Calculated properties

Within r2SCAN+rVV10, BiAlS$_{3}$ (Cm, monoclinic) is found to have a crystallographic density D$_{x}$ of 4.61 g/cm^3, an energy relative to competing phases of 29 meV/atom and a cohesive energy of the solid of 3.92 eV per atom.

Within DFT (r2SCAN), strontium hexaborate (P2$_{1}$, monoclinic) is found to have a calculated band gap of 8.0 eV.

Within DFT (r2SCAN), As$_{2}$Te$_{2}$Se (R$\bar{3}$m, rhombohedral) is found to have a splitting between the top two valence bands at the VBM of 0.97 eV.

Within DFT (r2SCAN), KBa$_{4}$Hf$_{5}$N$_{10}$ (P4/n, tetragonal) is found to have a crystallographic density D$_{x}$ of 7.51 g/cm^3, an energy relative to competing phases of 71 meV/atom, a cohesive energy of the solid of 5.88 eV per atom and a DOS(E$_{F}$) of 0.36 per eV per atom.

An interstitial hydrogen atom ($\mathrm{H_{i}}$) in calcium metatantalate (Pbcn, orthorhombic) was studied in the study of a defect (r2SCAN, against HSE06's band edges), where its defect formation energy at mid-gap under the most favorable growth conditions equals 0.48 eV.

Ba$_{3}$Ge$_{4}$Se (Pnma, orthorhombic) was studied in DFT (r2SCAN), where its bulk modulus K equals 30 GPa.

Within HSE06+D3, W$_{3}$MoS$_{8}$ (P$\bar{6}$m2, hexagonal) is found to have a calculated band gap of 1.2 eV. As measured, Mo0.25W0.75S2 (alloy, P63/mmc) has an optical gap of 1.9 eV (1 layer, reflectance contrast at room temperature).

Within DFT (r2SCAN), Be$_{2}$SnSiP$_{4}$ (I$\bar{4}$, tetragonal) is found to have a net spin moment of 0.0 μB/atom.